Ga3Al5As3Sb5 (Cm), Ge substituting for As (site 1 of 3), 1 in 9 by DFT-r2SCAN -> calculated max. energy gap near EF 0.487 eV, calculated energy separation between the highest filled and lowest empty states 0.000 eV
tetragonal BaO2 (I4/mmm), oxygen-site boron, site fraction 1/16 by DFT-HSE06 -> calculated max. energy gap near EF 2.714 eV, calculated energy separation between the highest filled and lowest empty states 0.573 eV, total spin moment per cell 1 μ_B, max. atomic spin moment ms 0.081 μ_B
orthorhombic SrSnO3 (Pnma) by EV93 -> calculated max. energy gap near EF 2.339 eV, calculated energy separation between the highest filled and lowest empty states 2.339 eV; vs lab value: band gap 3.9 eV (powder, 295 K, UV-Vis-NIR reflectance)
In6WO12 (R-3), oxygen-site nitrogen (4-fold site), 4.17% N substitution by PBE0@PBE -> calculated max. energy gap near EF 3.192 eV, calculated energy separation between the highest filled and lowest empty states 3.192 eV, total spin moment per cell 1 μ_B
ordered Cd0.75Zn0.25S0.5Te0.5 (Pmm2), tellurium-site arsenic (next to 2 Cd and 2 Zn), site fraction 1/8 by DFT-r2SCAN -> calculated max. energy gap near EF 0.796 eV, calculated energy separation between the highest filled and lowest empty states 0.000 eV
AgTeO3 (P21/m) by DFT-r2SCAN -> calculated max. energy gap near EF 1.727 eV, calculated energy separation between the highest filled and lowest empty states 1.727 eV
LuH2O2Cl (P21/m), neutral Cl vacancy, 24-atom cell by r²SCAN+D3(BJ)-ATM -> calculated max. energy gap near EF 3.705 eV, calculated energy separation between the highest filled and lowest empty states 0.342 eV
Zr3GeO8 (I-42m), germanium-site tellurium, site fraction 1/4 by DFT-HSE06 -> calculated max. energy gap near EF 3.595 eV, calculated energy separation between the highest filled and lowest empty states 3.595 eV